With HSE, we obtain for CdSiO3 [Pm-3m] an E_form of -1.9 eV atom⁻¹. In experiments on CdSiO3 (phase not stated), the formation enthalpy is -1189 kJ/mol (298 K).
With HISS, we obtain for WFePt₂ [P4/mmm, #123] a calculated band gap of 0.0 eV.
With rev-vdW-DF2, we obtain for NbSeSH [R3m] (1 + 1 superlattice) a single-crystal elastic constant C33 of 51.98 GPa, a single-crystal elastic constant C44 of 16.36 GPa, a highest zone-center phonon frequency of the computed cell of 1326 1/cm and a Poisson's ratio (Hill) of 0.233.
Calculations on MnVFeSi [Pmm2] (4 + 4 superlattice) with rMS-RPBEl yield an average DOS within approximately ±0.4 eV of the Fermi level of 0.803 states/eV per atom, a spin polarisation near the Fermi level of -11.96 % and a max. atomic spin moment ms of 2.524 μB.
Calculations on wurtzite InP [P63mc] with r²SCAN yield a lattice constant a of 4.168 Å, a lattice parameter c of 6.844 Å, a crystallographic density Dx of 4.702 g/cm3, an average distance from each atom to its closest neighbor of 2.555 Å and a mean bond length at the In site for 4-fold coordination of 2.557 Å. Experimentally, InP (F-43m) has a density of 4.79 g/cm³ (300 K). Experimentally, InP (P63mc) has a = 4.142, c = 6.801 Å (nanostructure, X-ray diffraction).
Calculations on SrNi2Ge [Pmmn] with PET-OMat-S (machine-learned potential) yield a K0 of 60 GPa.
Calculations on Pt₂CuIn [I4/mmm, #139] with SevenNet-l3i5 (machine-learned potential) yield a Voigt–Reuss–Hill shear modulus of 42.98 GPa, a VRH Young's modulus of 118.8 GPa, a single-crystal elastic constant C11 of 214.8 GPa, a single-crystal elastic constant C12 of 142.4 GPa, a single-crystal elastic constant C13 of 143.4 GPa and a single-crystal elastic constant C33 of 225.6 GPa.
Calculations on Ti₂Si [P4/nmm, #129] with GGA-PBEsol yield an average DOS within approximately ±0.4 eV of the Fermi level of 0.871 states/eV per atom, a Voigt–Reuss–Hill shear modulus of 48.72 GPa, a VRH Young's modulus of 131.0 GPa, a single-crystal elastic constant C11 of 159.5 GPa, a single-crystal elastic constant C12 of 142.0 GPa and a single-crystal elastic constant C13 of 90.77 GPa.
With r²SCAN, we obtain for Y6PdPtZn4 [Pmmm] (2 + 2 superlattice) a calculated band gap of 0.0 eV.
Calculations on TiNiPt2Ga2 [Amm2] with r²SCAN yield an E_form of -0.6 eV atom⁻¹.
Calculations on CsRbZn₂Sb₂ [P3̄m1, #164] with SCAN+rVV10 yield an electron band mass of 0.04 m_e.
Calculations on 1T-TiS₂ with r²SCAN+D3(BJ) yield a cell volume per atom of 19 Å3/atom. As measured, TiS2 (P-3m1) has a volume of 18.96 Å³/atom (diffraction).
With r²SCAN, we obtain for Ti₂CoAl₂ [I4mm, #107] a cell volume per atom of 14 Å3/atom.
Calculations on Hf3Zr3Ru4Ir2 [P4/mmm] (1 + 1 superlattice) with SevenNet-0 (machine-learned potential) yield a cell volume per atom of 18 Å3/atom.
With vdW-DF-cx, we obtain for ZrIr₂Cu [P4/mmm, #123] (remark: doubtful: the average over energy may be far from the value at the Fermi level itself, and can even change the other way) an average DOS within approximately ±0.4 eV of the Fermi level of 0.726 states/eV per atom.
Calculations on Ti₂Rh [I4/mmm, #139] with GGA-PBEsol yield a cell volume per atom of 15 Å3/atom.
With r²SCAN, we obtain for FeCoRuGe [R3̄m, #166] (periodic 2/2 multilayer) a longitudinal sound speed in the polycrystalline material of 6.001 km s⁻¹, a shear sound speed (polycrystalline) of 3.079 km s⁻¹ and a Debye temperature from elastic constants of 442.4 K.
With PBEsol+DMFT, we obtain for VMoWSi3C6 [P3m1] (1 + 1 superlattice) a calculated band gap of 0.0 eV.
With LDA+SOC, we obtain for HfTiCr₄ [F4̄3m, #216] (periodic 1/1 multilayer) an average DOS within approximately ±0.4 eV of the Fermi level of 0.733 states/eV per atom.
Calculations on TiCu3 [Pmmn] with AM05 (remark: doubtful: it includes the strain energy of another functional's geometry) yield an E_form of -0.1 eV atom⁻¹.
Calculations on MnRuP₄ [P2/m, #10] with PBEsol+DMFT yield a largest persistent d-electron local moment in the paramagnet of 1.101 μB, a maximum short-time (τ = 0) d-shell moment of 2.060 μB and a ratio of the quasiparticle effective mass to the band mass of 2.298.
Calculations on Ta₂Mo₂CoIrRh₂ [Pmmm, #47] (periodic 2/2 multilayer) with HSE yield a calculated band gap of 0.0 eV.
With PET-OMat-S (machine-learned potential), we obtain for TaCoNiAl [F-43m] (1 + 1 superlattice) a cell volume per atom of 13 Å3/atom.
With r²SCAN, we obtain for Mn₂AlIn [P4/mmm, #123] (remark: doubtful) an E_form of -0.1 eV atom⁻¹.